First-principles data

Within diffusion Monte Carlo on cohesion (with LDA's fixed nodes, against r²SCAN+rVV10), anti-Ruddlesden-Popper Sr4Sb2O (I4/mmm, tetragonal) is found to have a ΔE_coh (DMC − DFT) of -0.27 eV atom⁻¹.
Measurements on AlLiNa2F6 (P21/c) find a volume of 10.63 Å³/atom (293 K, diffraction). Within AFQMC on the volume (with the RPA's size correction and r²SCAN's curve), AlLiNa2F6 (P21/c, monoclinic) is found to have a B_AFQMC of 67 GPa and a V_AFQMC of 10.39 A^3/atom.
TcCoO3 (R3c, rhombohedral) was studied in DFT (r2SCAN), where its computed minimum direct band gap equals 1.02 eV.
Within DFT (r2SCAN), Ni2BaSb2 (C2/m, monoclinic) is found to have an E_f of -0.60 eV atom⁻¹.
InEuBS4 (Cc, monoclinic) was studied in r²SCAN+U, with Eu²⁺ and U = 5 eV, where its bottom of the unoccupied 4f states (r2SCAN+U) equals 10.2 eV and its top of the occupied 4f states (r2SCAN+U) equals -0.3 eV.
LaPb2Cl2F5 (Imm2, orthorhombic) was studied in r²SCANh, where its net magnetic moment μ equals 0.00 Bohr magnetons per atom.
Mo2Gd5O12 (C2/m, monoclinic) was studied in DFT (r2SCAN), where its largest atomic magnetic moment equals 6.86 μB, its magnetic polarization J equals 0.27 T and its energy by which FM order is favored over the best competing order equals -8 meV per magnetic atom.
RuSrP (P4/nmm, tetragonal) (treated as non-magnetic) was studied in DFT (r2SCAN), where its G equals 32 GPa and its elastic modulus equals 77 GPa.
Within DFT (r2SCAN), OsMg2LiH5 (P4/nmm, tetragonal) is found to have a net magnetic moment μ of 0.00 Bohr magnetons per atom.
In the lab, Bi2Te3 (R-3m) shows a density of 7.815 g/cm³ (tellurobismuthite) and a cohesive energy of 2.34 eV per atom (heats of formation). Within r²SCAN+rVV10, rhombohedral Bi2Te3 is found to have a crystallographic density Dx of 7.59 g/cm³, an energy relative to competing phases of -64 meV/atom and an E_coh per atom of 2.79 eV atom⁻¹.
As measured, SrCl2O8 (phase not stated) has a formation enthalpy of -762.79 kJ/mol (298 K). SrCl2O8 (C2/m, monoclinic) was studied in DFT (r2SCAN), where its E_f equals -0.69 eV atom⁻¹.
Within DFT (r2SCAN), Pt4Cu3Al (I4/mmm) is found to have a crystallographic density Dx of 15.24 g/cm³, an E_coh per atom of 5.21 eV atom⁻¹ and a Fermi-level density of states of 0.37 per eV per atom.